First-principles data

Q: What does DFT (PBE) give for zinc-blende beryllium oxide?
A: The static εr is 7.3.
In the lab, BeO (P63mc) shows a static permittivity of 6.5 (ceramic, at 1 MHz).

Task: estimate the PET-OMat-S (machine-learned potential) result for In2AlSb3 in P3m1.
Answer: average volume per atom 34.3 Å^3/atom

Q: What does DFT (PBEsol) give for CaMnBi2 in P4/nmm ((100) plane strained biaxially by +3.6%, remaining dimensions unchanged) (remark: doubtful)?
A: The E_strained − E_unstrained is 16.18 meV per atom.

Q: What does CHGNet 0.3.0 (machine-learned potential) give for NdLiOS in P4/nmm?
A: The average volume per atom is 16.9 Å^3/atom.

Q: What does mBJ give for YAlGa2N4 in I-4 (under uniaxial strain of -1.6% in the [001] direction)?
A: The direction-averaged hole mass mh (harmonic mean) is 1.905 m_e.

Task: estimate the HSE06 hybrid DFT result for tetragonal perovskite BTO ([100] axis strained by +1%, remaining dimensions unchanged).
Answer: calculated band gap 3.25 eV
Experiment gives unstrained BaTiO3 (tetragonal, P4mm) a band gap of 3.26 eV (298 K).

Q: What does DFT (PBEsol) give for SnSi2O6 in C222 ((001)-plane biaxial strain: -1.6%)?
A: The average volume per atom is 16.1 Å^3/atom.

Q: What does DFT (PBEsol) give for L12 TaCo3 (3 GPa)?
A: The lattice parameter a is 3.575 Å, the crystal density is 13.00 g/cc, the nearest-neighbor distance averaged over all atoms is 2.528 Å, the shortest bond length from Co to its first coordination sphere is 2.528 Å, the longest Co bond length in the first coordination shell is 2.528 Å and the relative change in volume ΔV/V0 is -1.067 %.
Experimentally, TaCo3 (α, Cu3Au type, Pm-3m) at ambient pressure has a density of 12.25 g/cm³ (X-ray density, metastable phase, X-ray diffraction). Experimentally, TaCo3 (Pm-3m) at ambient pressure has a = 3.67 Å (diffraction).